First-principles data

Within PBEsol, tetragonal FeTi$_2$Si$_2$ in P4/mbm, no. 127 (+1.5% biaxial strain in the (100) plane) is found to have a density of states N(E) averaged over approximately E$_F$ ± 0.2 eV of 0.663 states/eV per atom, a near-E$_F$ spin polarization of -17.98 %, a highest spin moment of any atom of 0.840 Bohr magnetons, a strain energy E$_s$ of 4.975 meV/atom and a mean in-plane stress σ$_∥$ (positive = tensile) of 3.994 GPa. Fe3MnSi4 in R3 was studied in HSE06 (remark: doubtful), where its E$_f$ equals -0.07 eV atom⁻¹. Cd3SbBr3 in Pm-3m (-1.2% biaxial strain in the (111) plane) was studied in r2SCAN, where its calculated E$_{gap}$ equals 0.00 eV. Within PET-OMat-S (machine-learned potential), KLaHf2O6 in Amm2 is found to have a volume of 14.1 Å³/atom. Ta2MoOs in Fm-3m (+4.5% biaxial strain in the (111) plane, other dimensions held) was studied in r2SCAN, where its mean nearest-neighbour distance equals 2.763 Å, its d$_{min}$(Os–first shell) equals 2.767 Å and its largest Os–ligand distance in the first coordination shell equals 2.874 Å. Within PBEsol+SOC, K2TaBr6 in Fm-3m is found to have a density of states N(E) averaged over approximately E$_F$ ± 0.2 eV of 0.824 states/eV per atom. orthorhombic In$_2$Al$_3$As$_3$Sb$_2$ in Imm2, no. 44 was studied in PET-OMat-S (machine-learned potential), where its lowest Γ-point phonon frequency excluding acoustic modes (imaginary reported as negative) equals 36.57 cm⁻¹. Within TM, epsilon-Fe2N-type tungsten semicarbide is found to have a volume of 12.4 Å³/atom. Within N12, orthorhombic Pd$_6$AlSb in Cmmm, no. 65 is found to have a density of states N(E) averaged over approximately E$_F$ ± 0.4 eV of 0.472 states/eV per atom. orthorhombic Na$_2$Pt$_3$O$_4$ in Immm, no. 71 was studied in r2SCAN, where its calculated E$_{gap}$ equals 0.62 eV. LiAuH2 in R-3m was studied in r2SCAN, where its hole eff. mass (directional harmonic avg.) equals 0.133 m_0. Within MS-B86bl, monoclinic Ti$_4$AsSb$_2$Bi in P2/m, no. 10 is found to have a calculated E$_{gap}$ of 0.00 eV. coesite (SiO2) in C2/c (+2% biaxial strain in the (100) plane) was studied in MVS, where its calculated direct band gap equals 6.836 eV. In experiments on unstrained SiO2 (P42/mnm), the optical gap is 8.75 eV (single crystal, 290 K, optical absorption threshold). Within rev-vdW-DF2, rhombohedral Pt$_2$Se$_3$ in R$\bar{3}$m, no. 166 is found to have an E$_f$ of -0.34 eV atom⁻¹. Within HSE06+D3, monoclinic C$_{10}$H$_8$N$_6$ in P2$_1$, no. 4 (at 1.5 GPa) is found to have a conduction-band effective mass of 3.75 m_0. Within r2SCAN+rVV10, monoclinic CdGe$_2$Br$_6$ in C2/m, no. 12 (on the lattice of PbGe2Br6) is found to have a calculated E$_{gap}$ of 2.68 eV. Within PBEsol, monoclinic In$_2$Al$_6$AsPSb$_6$ in Cm, no. 8 (-3% biaxial strain in the (001) plane) (remark: doubtful: the gap is so narrow that the bands may be crossed or inverted) is found to have a calculated direct band gap of 0.064 eV. orthorhombic Zn$_2$Cd$_2$S$_2$SeTe in Amm2, no. 38 was studied in mBJ, where its hole eff. mass (directional harmonic avg.) equals 0.437 m_0. Within PBEsol, tetragonal Y$_3$ZrRh$_4$ in P4/mmm, no. 123 (-1% biaxial strain in the (001) plane) (remark: doubtful) is found to have a strain energy E$_s$ of 2.785 meV/atom. Within r2SCAN, Cu3As in Pm-3m (remark: doubtful: the cell is unstable against strain in DFT) is found to have an elastic modulus C$_{11}$ of 156.8 GPa, an elastic modulus C$_{12}$ of 8.80 GPa and an elastic modulus C$_{44}$ of -5.07 GPa. Within PBEsol, rhombohedral PdAgSn$_6$ in R$\bar{3}$, no. 148 is found to have a volume of 24.3 Å³/atom. hexagonal W$_2$MoSe$_6$ in P$\bar{6}$m2, no. 187 (-0.75% biaxial strain in the (0001) plane) was studied in GFN1-xTB (tight binding) (remark: doubtful: it relaxed to a cell whose proportions differ from the given one's by over 8%), where its hole eff. mass (directional harmonic avg.) equals 0.821 m_0, its strain energy E$_s$ equals 1.246 meV/atom and its mean in-plane stress σ$_∥$ (positive = tensile) equals -1.385 GPa. Within PET-MAD-S 1.6 (machine-learned potential), monoclinic Sr$_3$Cd$_2$P$_4$ in C2/m, no. 12 is found to have a lowest Γ-point phonon frequency excluding acoustic modes (imaginary reported as negative) of 75.89 cm⁻¹. Within r2SCAN+SOC, NaSbF6 in Fm-3m is found to have a conduction-band effective mass of 0.89 m_0. tetragonal ZnMnGe in P4/nmm, no. 129 was studied in PBEsol (remark: not the ground state), where its bulk modulus equals 121 GPa. Within LDA, MgZnCu2N in P4/mmm (remark: doubtful: it includes the strain energy of another functional's geometry) is found to have an E$_f$ of 0.25 eV atom⁻¹. orthorhombic BaCuPb$_2$ in Cmcm, no. 63 was studied in r2SCAN, where its volume equals 29.6 Å³/atom. Within r2SCAN, tetragonal Cs$_4$RbAuO$_2$Te in P4/mmm, no. 123 is found to have a VRH shear modulus G of 8.60 GPa, a Young's modulus (Voigt–Reuss–Hill average) of 22.59 GPa, an elastic modulus C$_{11}$ of 35.66 GPa, an elastic modulus C$_{12}$ of 8.34 GPa and an elastic modulus C$_{13}$ of 12.64 GPa. Within HSE06, orthorhombic BaSrGa$_2$F$_{10}$ in Imm2, no. 44 is found to have a calculated E$_{gap}$ of 7.42 eV. tetragonal Li$_3$TaSe$_4$ in I$\bar{4}$2m, no. 121 was studied in LDA, where its volume equals 23.6 Å³/atom. Within rev-vdW-DF2, rhombohedral LiAg$_2$PCl$_6$ in R3, no. 146 (-2% biaxial strain in the (0001) plane) is found to have a volume of 31.6 Å³/atom. Within r2SCAN, tetragonal LaNiGa$_3$ in I4mm, no. 107 is found to have a calculated E$_{gap}$ of 0.00 eV.